DFT results

According to MACE-MPA-0+D3(BJ) (machine-learned potential), the (0 1 0) InN3Sc2 surface in Pmmn, no. 59 (6.8 Å film) has a surface energy of 1.53 J/m^2.

At the HSEsol level, BaCa6Mg2 in P4/mmm, no. 123 shows an electronic DOS in a window of about ±0.4 eV centered on the Fermi energy of 0.929 states/eV per atom.

At the r2SCAN level, CrMo2N4Ru in P3m1, no. 156 shows a formation energy from the elements of -0.22 eV atom⁻¹.

According to HSE06, In7Ir3 in Im-3m, no. 229 has a calculated largest energy gap near the Fermi level of 0.316 eV and a calculated ε(lowest unoccupied) − ε(highest occupied) of 0.316 eV.

According to HSE06, the (1 0 0) ordered Mg0.2Cd0.8O surface in I-4, no. 82 (7.8 Å film) has a calculated bandgap of 1.17 eV.

At the GAM level, the (1 0 0) CaCl2Cs2I2 surface in I4/mmm, no. 139 (8.1 Å film) shows a calculated bandgap of 3.23 eV.

According to PBEsol, the (1 0 0) FrGaP surface in Immm, no. 71 (3.9 Å film) has an electron affinity (EA) of 2.12 eV.

In the lab, Sb2SeTe2 (alloy, R-3m) shows a band gap of 0.42 eV (98 K, FTIR). At the HSE06+D3(BJ) level, Sb2SeTe2 in Cm, no. 8 shows a calculated bandgap of 0.29 eV.

At the r2SCAN+rVV10 level, the (0 1 0) ordered MgGe0.5Si0.5O3 surface in P21/c, no. 14 (5.0 Å film) shows an electron affinity (EA) of 3.04 eV.

At the HSE06 level, the (0 0 1) Ir2Y5 surface in C2/c, no. 15 (3.5 Å film) shows a WF of 2.64 eV.

According to r2SCAN, the (0 1 0) InLiMgO3 surface in Imm2, no. 44 (6.4 Å film) has an electron affinity (EA) of 2.81 eV.

At the r2SCAN level, neutral antisite iron on the titanium sublattice (FeTi) in Al3FeSi2Ti3 in P31m, no. 157 (27-atom cell) (remark: doubtful: the cells may be in different spin or electronic states, so their differences needn't come from the stated change) shows an electronic DOS in a window of about ±0.4 eV centered on the Fermi energy of 0.572 states/eV per atom.

According to SevenNet-l3i5 (machine-learned potential), sulfur at the chlorine position (SCl) (site 2 of 4) in AgCl in R3m, no. 160 (1 in 16) has a substitution energy of 1.72 eV.

According to PBEsol, MgCd2HgTe4 in I-4 has a compression modulus of 40 GPa.

According to PET-OMat-S (machine-learned potential), Ru6Ta3Ti2W in Imm2, no. 44 has a volume per atom of 15.4 Å3/atom.

According to PBEsol+DMFT, lithium at the cobalt position (LiCo) in AlCo2Fe in Fm-3m, no. 225 (1 in 16) has a largest paramagnetic-state d-shell local moment at long times of 2.511 Bohr magnetons and a largest instantaneous d-shell magnetic moment of 2.736 Bohr magnetons.

At the SevenNet-0 (machine-learned potential) level, the (10-10) Fe3Sc2Si surface in P63/mmc, no. 194 (8.5 Å film) shows a surface energy of 1.68 J/m^2.

At the r2SCAN level, the (11-20) MoTa2 surface in P-3m1, no. 164 (9.1 Å film) shows a WF of 4.70 eV.

According to r2SCAN, Ga3GeY5 in Cm, no. 8 has a density ρ of 5.461 g/cm^3, a nearest-neighbor distance averaged over all atoms of 2.821 Å, a lattice parameter a of 10.89 Å, a b-axis lattice constant of 4.388 Å, a length of lattice vector c of 9.957 Å and a conventional unit-cell parameter β of 111.9 °.

At the r2SCAN level, a neutral silver self-interstitial (Ag_i) in AgF6FrGe in P312, no. 149 (27-atom cell) shows a calculated largest energy gap near the Fermi level of 1.723 eV and a calculated ε(lowest unoccupied) − ε(highest occupied) of 0.188 eV.

At the r2SCAN level, Au2Y3Zn in P4/mmm, no. 123 shows a volume per atom of 22.9 Å3/atom.

According to HSE03, the (10-10) HfMgN2 surface in R-3m, no. 166 (5.5 Å film) has an ionization potential (IP) of 4.19 eV.

At the rVV10 level, a sheet of OsO2Cl2 in I4/mmm (3 layers) (remark: doubtful) shows an electronic DOS in a window of about ±0.2 eV centered on the Fermi energy of 0.931 states/eV per atom.

According to WC, Ag2Au3Sn in C2 has a formation energy from the elements of -0.07 eV atom⁻¹.